Benchmark for Bi2Ru2O7 pyrochlore

### Lattice constant a
| source | value | notes |
|---|---|---|
| expt. | 10.297 Å | pyrochlore, ceramic, X-ray diffraction |
| expt. | 10.29 Å | pyrochlore, powder, Bi- and O-deficient, refined occupancies Bi 0.934, O2 0.87, XRD Rietveld refinement |
| LDA | 10.18 Å | calculated |
| r2SCAN | 10.29 Å | calculated |